Within evGW0 from r2SCAN, KSrSiTe3 (space group C2/m) is found to have a minimum direct band gap (evGW0) of 3.75 eV.

Within evGW0 from r2SCAN, tetragonal NaLi3O2 (space group P4/nmm) is found to have a minimum direct band gap (evGW0) of 7.79 eV.

orthorhombic Ge11Si5O32 (space group Cmmm) was studied in evGW0 from r2SCAN, where its minimum direct band gap (evGW0) equals 5.16 eV.

Within evGW0 from r2SCAN, hexagonal BaHgSe (space group P6_3/mmc) is found to have a minimum direct band gap (evGW0) of 1.36 eV.

tetragonal Pb2Bi2O4Se (space group I4/mmm) was studied in evGW0 from r2SCAN, where its minimum direct band gap (evGW0) equals 2.35 eV.

orthorhombic Mg2SeS (space group Pmmn) was studied in evGW0 from r2SCAN, where its minimum direct band gap (evGW0) equals 4.66 eV.

tetragonal Zn2GeO4 (space group I-42d) was studied in evGW0 from r2SCAN, where its minimum direct band gap (evGW0) equals 5.10 eV. Experiment gives Zn2GeO4 (R-3) a band gap of 4.4 eV (powder, diffuse reflectance).

Within evGW0 from r2SCAN, nitronium nitrate (N2O5) (space group P63/mmc) is found to have a minimum direct band gap (evGW0) of 6.29 eV.